phonons alone in r2SCAN, at 300 K run on Ti4NbC3N2 [R-3m] finished: r2SCAN electron mean free path at room temperature, including any spin-orbit correction = 6.6 nm, phonon contribution to the electrical resistivity at room temperature at the r2SCAN level, with any spin-orbit coupling (SOC) correction included = 19.05 uOhm cm
r2SCAN meta-GGA run on CdAlSbTe [Pmn21] finished: formation energy = -0.41 eV/atom
Boltzmann equation in r2SCAN run on Gd3GaO [Pnma], temperature: 300 (remark: without scattering by electrons or spins; metallic, and in good metals electrons carry most of the heat; the lattice part leaves out scattering by electrons, so may be too high) finished: mean κ_lat at room temperature obtained by solving the phonon Boltzmann equation with r2SCAN force constants = 2.10 W/(m K), r2SCAN phonon thermal conductivity κ_ph in the direction of poorest heat conduction at room temperature = 1.87 W/(m K), κ_L anisotropy (max/min) at room temperature from the r²SCAN phonon BTE = 1.28
Eliashberg theory (on r2SCAN's linear response, with PBEsol's spin-orbit correction) run on HfZrN2 [R-3m], spin-orbit: if heavy finished: T_c (isotropic Migdal–Eliashberg) = 12.7 K, superconducting transition temperature from anisotropic Eliashberg theory in r2SCAN, including any correction for spin-orbit coupling = 13.5 K, total EPC strength = 0.87, α²F-weighted log-average phonon energy from r2SCAN, including any correction for SOC = 25.8 meV, Sommerfeld coefficient γ (r2SCAN, SOC-corrected where applicable) = 5.48 mJ/(mol K²), clean-limit London penetration depth (r2SCAN, with any spin-orbit correction) = 35 nm
r2SCAN+D4 run on YTe5(021) [Cmcm] finished: surface energy per unit area = 0.24 J/m^2
r2SCAN+rVV10 run on C40 HfSn2 finished: plasma frequency anisotropy ω_p,mid/ω_p,max along the principal axes = 1, solar absorptance of a flat surface = 41 %, T_vis (daylight, 10 nm thick film) = 18 %, plasmonic figure of merit −ε′/ε″ at 633 nm = 0.00, reflectance (633 nm) = 59 %, reflectance difference between polarizations at 633 nm = 6 points
GGA-PBEsol run on GeS2 (germanium disulfide) [I-42d], temperature: 300 finished: κ_L in the highest-conductivity direction (BTE, PBEsol, 300 K) = 5.98 W/(m K), average κ_L at room temperature without isotope scattering (PBEsol, phonon BTE) = 4.95 W/(m K), PBEsol-BTE ratio of four-phonon to total scattering for heat-transporting modes at room temperature = 15.9 %, mean free path at which the normalised cumulative κ_ph reaches 0.5 at room temperature in PBEsol BTE calculations = 25.6 nm, PBEsol lattice thermal conductivity κ_a at room temperature from the Peierls–Boltzmann equation = 4.26 W/(m K), κ_L along b at room temperature (BTE, PBEsol) = 4.26 W/(m K)
HSE06, with r2SCAN's spin-orbit correction run on KSbSe2 [P-1] finished: theoretical bandgap of the photodiode absorber = 2.05 eV
r2SCAN meta-GGA run on 211 MAX phase vanadium aluminum carbide finished: RMS Fermi velocity v_F,rms = 3.46 10⁵ m/s, plasma frequency along the a axis = 4.74 eV, Drude plasma frequency for E ∥ b = 4.74 eV, unscreened plasma frequency along c = 2.18 eV
r2SCAN meta-GGA run on Mn5As4 [Cmc21] finished: theoretical E_g = 0.00 eV
HSE06 hybrid DFT run on T2-MgAl2C2 finished: theoretical direct band gap = 3.84 eV, volumetric mass density = 3.00 g/cm3, energy relative to competing phases = -13 meV per atom
GGA-PBEsol run on OsAl [Pm-3m], (211) surface finished: surface energy per unit area = 2.82 J/m^2
r2SCAN meta-GGA run on LiGdS2 [R-3m] finished: formation energy = -2.07 eV/atom
HSE06 hybrid DFT run on CdZn4Se5 [I-4m2] finished: theoretical direct band gap = 2.06 eV, volumetric mass density = 5.26 g/cm3, energy relative to competing phases = 8 meV per atom [lab value: Cd0.2Zn0.8Se (alloy, zincblende, F-43m): band gap 2.37 eV (film, 300 K, spectroscopic ellipsometry)]
r2SCAN meta-GGA run on RbLa2Ti2TaO10(103) [P4mm] finished: surface energy per unit area = 1.05 J/m^2
HSE06 hybrid DFT run on CuHg2InSe4 [I-4] finished: net spin moment = 0.00 Bohr magnetons per atom
r2SCAN meta-GGA run on MgB2O4 (magnesium metaborate) [Pbcn] finished: electronic part of the relative permittivity at the r²SCAN level = 2.66
r2SCAN+rVV10 run on RbCd4P3(001) [P4/mmm] (remark: may be polar) finished: surface energy per unit area = 0.75 J/m^2
HSE06 hybrid DFT run on Sc2TiO5 [Cmcm] finished: lattice thermal conductivity along the a axis at room temperature from the Boltzmann transport equation with HSE06 = 9.38 W/(m K), lattice thermal conductivity along the b axis at room temperature from the Boltzmann transport equation with HSE06 = 8.29 W/(m K), BTE-predicted c-direction phonon thermal conductivity κ_ph at room temperature in HSE06 = 9.43 W/(m K), cutoff MFP giving half of the total lattice thermal conductivity at room temperature by the BTE with the HSE06 hybrid functional = 36.1 nm, average lattice thermal conductivity without isotope scattering at room temperature from the Boltzmann transport equation using HSE06 = 9.04 W/(m K), 4ph share of the total scattering rate of heat-carrying phonons at room temperature (HSE06 phonon BTE) = 9.0 %
r2SCAN meta-GGA run on defect chalcopyrite zinc gallium telluride(100) finished: surface energy per unit area = 0.40 J/m^2
r2SCAN meta-GGA run on CuGaGeS4(101) [I-4] finished: surface energy per unit area = 0.55 J/m^2
r2SCAN meta-GGA run on Ca3ZnO4(100) [Cm] finished: surface energy per unit area = 0.76 J/m^2
r2SCAN meta-GGA run on HfNbSn [I4/mmm] finished: formation energy = -0.35 eV/atom
HSE06 hybrid DFT run on SrTa4O11 [P6322] finished: formation energy = -3.06 eV/atom
r2SCAN+U run on Bi2NiTcO6 [C2/c] finished: thermal-conductivity-weighted median phonon mean free path Λ_50 at room temperature (Boltzmann transport, r2SCAN with Hubbard U) = 24.5 nm, r2SCAN+U BTE 4ph share of heat-carrying phonon scattering at room temperature = 16.5 %
r2SCAN+rVV10 run on SbCl5 (antimony pentachloride) [P63/mmc], (11-23) surface plane finished: surface energy per unit area = 0.10 J/m^2
r2SCAN+rVV10 run on SnSe2 (tin diselenide) [I-42d], (100) surface plane finished: surface energy per unit area = 0.53 J/m^2
r2SCAN+U run on CaPrCrO4 [Cmc21] finished: largest d_33 over all crystal orientations = 1.7 pC/N, piezoelectric coefficient e_33 along the direction of its maximum = 0.36 C/m², maximum effective transverse piezoelectric coefficient e31,f = 0.21 C/m², hydrostatic piezoelectric charge coefficient = 1.5 pC/N, lowest principal piezoelectric d coefficient (E ∥ polar axis) = -0.4 pC/N, max. piezoelectric shear coefficient d_shear = 1.5 pC/N
r2SCAN+U run on Ag2CuP4O12 [C2/c] finished: bulk modulus K = 47 GPa
phonons at Γ and the response to a field (r2SCAN) run on MgMoN2 [P63/mmc] finished: low-frequency dielectric constant used as input to AMSET = 15.2, effective polar optical phonon energy ħω_po = 70 meV
r2SCAN, with independent particles run on Ba2IrO3 [Immm] finished: extinction coefficient κ of the film at a wavelength of 193 nm = 0.68, 193 nm refractive index (RI) of the film = 2.45, layer thickness d (OD = 3, λ = 193 nm) = 151 nm
r2SCAN+U run on CaCu2V2O8 [P-1] finished: formation energy = -2.08 eV/atom